compound & symmetry & system & theory & remark & result & measured \\
\hline
SiGe5Sb8 & Pm & - & PET-MAD-S 1.6 (machine-learned potential) & - & volume 32 Å³/atom & - \\
cubic potassium hexachlororhenate & - & - & PET-OMat-S (machine-learned potential) & - & volume 28 Å³/atom & volume 26.64 Å³/atom (diffraction) \\
GeSiS2Se2 & C2 & +0.5% uniaxial strain along [001] & PBEsol & - & hole mass (harmonic mean over directions) 1.042 m_e; energy relative to the unstrained cell 0.053 meV/atom; uniaxial stress, positive in tension 0.135 GPa & - \\
trigonal ordered SnSe$_{1.5}$Te$_{0.5}$ & P-3m1, No. 164 & - & LDA & - & formation energy -0.3 eV/atom & - \\
tetragonal Ag$_{3}$LiCl$_{2}$Br$_{2}$ & P4mm, No. 99 & - & PW91 & - & calculated band gap 0.8 eV & - \\
trigonal silicon carbide & P3m1, No. 156 & (10-10) in-plane biaxial strain of -1.2% & PBEsol & - & static dielectric constant 10 & unstrained SiC (cubic): static permittivity 9.72 (298 K, from infrared) \\
tetragonal ordered PbZr$_{0.5}$Ti$_{0.5}$O$_{3}$ & P4/mmm, No. 123 & under an applied pressure of 3 GPa & r2SCAN & - & lattice constant a 4.050 Å; lattice constant c 8.019 Å; density 8.199 g/cm³; mean distance to the nearest neighbour 2.138 Å; shortest distance from Pb to its first shell of neighbours 2.775 Å; longest distance from Pb to its first shell of neighbours 2.927 Å & - \\
Ta3Nb3Ga2 & Pmm2 & -3% uniaxial strain along [100] & PBEsol & - & density of states within about 0.2 eV of the Fermi level 1.198 states/eV per atom; energy relative to the unstrained cell 13.39 meV/atom; uniaxial stress, positive in tension -9.139 GPa & - \\
WMoN2 & P-3m1 & +1.5% shear strain between [0001] and [1-100] & PW91 & - & density of states within about 0.2 eV of the Fermi level 0.452 states/eV per atom; mean Fermi velocity 7.160 10⁵ m/s & - \\
gallium(II) sulfide & - & two-dimensional (2D) nanosheet & HSE06@PBE & - & electron affinity 3.5 eV & - \\
ordered ZrTa$_{0.5}$Nb$_{0.5}$S$_{2}$Se$_{2}$ & - & two-dimensional (2D) nanosheet, isotropic in-plane strain of -0.75% & PBEsol & - & calculated band gap 0.0 eV & - \\
BiSbTe3 & - & sheet & PBE0@PBE & doubtful & electron affinity 3.8 eV & - \\
Ba3ZrHf2O9 & Cmmm & - & PBEsol & doubtful: it includes the strain energy of another functional's geometry & formation energy -3.4 eV/atom & - \\
orthorhombic Mo$_{3}$C & Cmcm, No. 63 & under an applied pressure of 6 GPa & PBEsol & - & density of states within about 0.2 eV of the Fermi level 0.644 states/eV per atom & - \\
orthorhombic ordered Mg$_{0.5}$Cd$_{0.5}$S$_{0.75}$Se$_{0.25}$ & Cmmm, No. 65 & (010) in-plane biaxial strain of +1% & PBE & - & volume 20 Å³/atom & - \\
B1 indium monoselenide & - & under an applied pressure of 1 GPa & PBE & - & volume 25 Å³/atom & - \\
WMoTe4 & P-6m2 & - & r2SCAN+D3(BJ)-ATM & - & shear modulus (Hill average) 29.58 GPa; Young's modulus (Hill average) 70.45 GPa; elastic constant C11 132.2 GPa; elastic constant C12 29.24 GPa; elastic constant C13 10.12 GPa & - \\
trigonal ordered MnS$_{0.5}$Te$_{0.5}$ & P3m1, No. 156 & at the lattice parameters of Cd$_{2}$STe & PBE & - & net magnetic moment 2.5 μB/atom & - \\
paraelectric lithium niobate & - & - & HSE06@PBE & - & calculated smallest direct gap 4.687 eV & LiNbO3 (R3c): smallest direct gap 3.9 eV (single crystal, 298 K, direct transition) \\
LaRh2Ge2 & I4/mmm & - & PET-OMat-S (machine-learned potential) & - & volume 19 Å³/atom & - \\
orthorhombic ordered W$_{0.6}$Mo$_{0.4}$ & Fmmm, No. 69 & (001) in-plane biaxial strain of -1% & EAM (force field) & - & energy relative to the unstrained cell 5.315 meV/atom; mean in-plane stress, positive in tension -5.492 GPa & - \\
hexagonal VHf$_{7}$ & P-6m2, No. 187 & - & PBE & doubtful & volume 22 Å³/atom & - \\
orthorhombic ordered Zr$_{0.5}$Hf$_{0.5}$Si$_{0.5}$Ge$_{0.5}$ & Pmmm, No. 47 & - & PBEsol & - & density of states within about 0.2 eV of the Fermi level 0.426 states/eV per atom; mean Fermi velocity 4.093 10⁵ m/s & - \\
cubic calcium titanate & - & under an applied pressure of 4 GPa & r2SCAN & - & volume 11 Å³/atom & CaTiO3 (Pnma) at ambient pressure: volume 11.18 Å³/atom (diffraction) \\